Simulation summary

B1 HfN was studied in PBEsol+SOC, where its density of states within about 0.2 eV of the Fermi level equals 0.298 states/eV per atom and its mean Fermi velocity equals 10.89 10⁵ m/s.

A sheet of Mo₂Te₃S (biaxially strained in plane by +1.2%) was studied in DFT (LDA) (remark: doubtful), where its electron affinity equals 3.9 eV.

Within PET-OMat-S (machine-learned potential), Ti₂NbMoC₄ in R3m, rhombohedral is found to have a shear modulus (Hill average) of 169.5 GPa, a Young's modulus (Hill average) of 423.1 GPa, an elastic constant C11 of 498.5 GPa, an elastic constant C12 of 158.4 GPa, an elastic constant C13 of 183.4 GPa and an elastic constant C33 of 471.9 GPa.

Mn₂ZrTiO₆ in R3, rhombohedral (+1.5% isotropic strain within the (0001) plane) was studied in SevenNet-0 (machine-learned potential), where its energy relative to the unstrained cell equals 4.664 meV/atom and its mean in-plane stress, positive in tension equals 4.114 GPa.

In4Al4P4Sb3As in R3m (-1% biaxial strain in the (0001) plane) was studied in DFT (PBE), where its strain normal to the (0001) plane equals 0.531 %.

Within DFT (LDA), ScCdInO₄ in R3m, rhombohedral is found to have an elastic constant C13 of 106.8 GPa, an elastic constant C33 of 253.8 GPa, an elastic constant C44 of 26.68 GPa, a Poisson's ratio (Hill average) of 0.390, a longitudinal speed of sound in a polycrystal of 5.905 km/s and a transverse speed of sound in a polycrystal of 2.507 km/s.

Within DFT (r2SCAN), HgIn in R-3m, rhombohedral (-2.4% isotropic strain within the (0001) plane) (remark: doubtful: the k-mesh, or the interpolation on it, may be too coarse; without LO-TO splitting) is found to have a highest zone-center phonon frequency of 127 cm-1.

WGe₂SiO₈ in Immm, orthorhombic (-2.4% isotropic strain within the (001) plane) was studied in PET-MAD-S 1.6 (machine-learned potential), where its volume equals 9 Å³/atom.

IrRh2Sn in I4/mmm (+1.2% uniaxial strain along [001]) was studied in DFT (r2SCAN), where its calculated band gap equals 0.0 eV.

As₂SeTe₂ in R3m, rhombohedral was studied in PET-OMat-S+D3(BJ) (machine-learned potential), where its volume equals 26 Å³/atom.

Within DFT (PBEsol), Pt₂Ni₂GeSi₃ in Pm, monoclinic (uniaxial strain ∥ [010]: +1%) is found to have a lattice constant a of 5.367 Å, a lattice constant b of 3.510 Å, a lattice constant c of 5.821 Å, a density of 10.06 g/cm³, a mean distance to the nearest neighbour of 2.328 Å and a shortest distance from Ge to its first shell of neighbours of 2.347 Å.

InB₅N₆ in R32, rhombohedral was studied in DFT (LDA), where its hole mass (harmonic mean over directions) equals 0.915 m_e.

Within DFT (PBE), Hg₄S₂TeSe in P-4m2, tetragonal (remark: doubtful: it includes the strain energy of another functional's geometry) is found to have a formation energy of -0.1 eV/atom.

Within rev-vdW-DF2, ScGe₂SbTe₅ in P3m1, trigonal (-1.5% isotropic strain within the (0001) plane) is found to have a hole mass (harmonic mean over directions) of 0.126 m_e, an energy relative to the unstrained cell of 3.631 meV/atom and a mean in-plane stress, positive in tension of -1.307 GPa.

Pb2ZnS2Se in Cm was studied in PET-OMat-S (machine-learned potential) (remark: doubtful: the cell's symmetry or starting geometry may have kept it from a lower structure), where its volume equals 25 Å³/atom.

Within DFT (LDA), Zr₃C in R-3c, rhombohedral (lattice fixed to that of Zr₃O) is found to have a calculated band gap of 0.0 eV.

In₂B₂P₃As in Pm, monoclinic was studied in r²SCAN+D3(BJ) (remark: doubtful: it includes the strain energy of another functional's geometry), where its formation energy equals 0.1 eV/atom.

Within EAM (force field), Al₂Au in I4/mcm, tetragonal (+0.75% isotropic strain within the (110) plane) is found to have an energy relative to the unstrained cell of 0.272 meV/atom and a mean in-plane stress, positive in tension of 0.297 GPa.

HgBi₂ in P6/mmm, hexagonal was studied in DFT (PBE), where its lowest optical phonon at the zone centre (negative if imaginary) equals 11.23 cm⁻¹.

Within rigid-ion Morse (force field), rock-salt ZnO (+1% isotropic strain within the (001) plane) is found to have a volume of 9 Å³/atom. Experiment gives unstrained ZnO (P63mc) a volume of 11.90 Å³/atom (293 K, diffraction).

Within SevenNet-0 (machine-learned potential), AuAl in R-3m, rhombohedral is found to have a formation energy of -0.4 eV/atom. Measurements on AuAl (phase not stated) find a formation enthalpy of -77.4 kJ/mol (assumed ordered).

PbSi₂CGe₂ in Imm2, orthorhombic was studied in DFT (PBEsol), where its density of states within about 0.2 eV of the Fermi level equals 0.035 states/eV per atom.

Within PBE+D3(BJ), Pt₄S₃Se₃Te₂ in Pm, monoclinic (uniaxial strain ∥ [100]: +3%) (remark: doubtful) is found to have a density of states within about 0.4 eV of the Fermi level of 0.252 states/eV per atom.

B5AlSb6 in P3m1 was studied in DFT (PBEsol), where its lowest optical phonon at the zone centre (negative if imaginary) equals 37.11 cm⁻¹.